When cubic KTl3F6 (Fm-3m) is calculated with DFT-HSE06, the net magnetic moment μ is 0.00 μ_B/atom. We ran r²SCANh on tetragonal HgSO4 (mercuric sulfate) (I-4) and found that its net magnetic moment μ is 0.00 μ_B/atom. We ran DFT-r2SCAN on trigonal K3BiV2O8 (P-3m1) and found that its mass per unit volume is 3.93 g/cm³, its energy relative to competing phases is 26 meV atom⁻¹ and its cohesive energy is 4.94 eV/atom. We ran DFT-r2SCAN on cubic Na2TlBi (Fm-3m) and found that its shear modulus μ is 19.6 GPa and its modulus of elasticity is 47 GPa. When orthorhombic Tl2Co4O7 (Imm2) is calculated with r²SCAN+U, the net magnetic moment μ is 0.15 μ_B/atom. We ran DFT-HSE06 on orthorhombic Cu2MoI2Cl3 (Amm2) and found that its electronic band gap at the HSE06 level is 1.43 eV. When monoclinic Sr3EuO4 (C2/m) is calculated with DFT-r2SCAN, the mass per unit volume is 5.87 g/cm³, the energy relative to competing phases is 16 meV atom⁻¹, the cohesive energy is 5.34 eV/atom and the electronic density of states at the Fermi level N(EF) is 0.18 per eV per atom. We ran DFT-r2SCAN on tetragonal Lu2Mn2FeGaSi4 (P4/mnc) and found that its ΔHf is -0.52 eV/atom. When orthorhombic AuTe2I (Pmma) is calculated with r²SCAN+rVV10, the mass per unit volume is 7.76 g/cm³, the energy relative to competing phases is -21 meV atom⁻¹, the cohesive energy is 2.69 eV/atom and the electronic density of states at the Fermi level N(EF) is 0.08 per eV per atom. We ran DFT-r2SCAN on hexagonal NbIrAl (P-62m) and found that its net magnetic moment μ is 0.00 μ_B/atom. When KCaLaF6 (P-6) is calculated with DFT-r2SCAN, the mass per unit volume is 4.29 g/cm³, the energy relative to competing phases is 26 meV atom⁻¹ and the cohesive energy is 5.42 eV/atom. We ran DFT-r2SCAN on tetragonal Co3Pt4In (P4/mmm) and found that its mass per unit volume is 15.37 g/cm³, its energy relative to competing phases is 62 meV atom⁻¹, its cohesive energy is 5.13 eV/atom and its electronic density of states at the Fermi level N(EF) is 0.49 per eV per atom. When RhPSe (P213) is calculated with DFT-r2SCAN, the ΔHf is -0.74 eV/atom. When LiBeF3 (R-3c) is calculated with DFT-r2SCAN, the computed electronic band gap is 9.12 eV. When orthorhombic NaTcH8 (Amm2) is calculated with DFT-r2SCAN, the net magnetic moment μ is 0.00 μ_B/atom. We ran r²SCAN+rVV10 on tetragonal ErBi2O4Cl (P4/mmm) and found that its mean atomic volume is 16.2 Å³ per atom. In experiments on it, the volume is 16.37 Å³/atom (diffraction). When Mg3O(CN2)2 (P-3m1) is calculated with DFT-r2SCAN, the ΔHf is -1.17 eV/atom. We ran DFT-PBEsol on fluorite-type scandium dihydride (Fm-3m) and found that its net magnetic moment μ is 0.00 μ_B/atom. When triclinic Li2FePdO4 (P-1) is calculated with DFT-r2SCAN, the ΔHf is -1.47 eV/atom. We ran r²SCAN+U on orthorhombic BaNiO2 (Fdd2) and found that its mean atomic volume is 15.4 Å³ per atom. Experiment gives BaNiO2 (Cmcm) a volume of 15.66 Å³/atom (diffraction). When orthorhombic Na3VOS3 (Cmc2_1) is calculated with DFT-PBE, the net magnetic moment μ is 0.00 μ_B/atom. When orthorhombic ThSe2 (thorium diselenide) (Pnma) is calculated with HSEsol, the ΔHf is -2.01 eV/atom. We ran DFT-r2SCAN on trigonal K2Sr2Ir2O9 (P-3m1) and found that its ΔHf is -1.69 eV/atom. When TlAg3O3 (C2/m) is calculated with DFT-r2SCAN, the net magnetic moment μ is 0.00 μ_B/atom.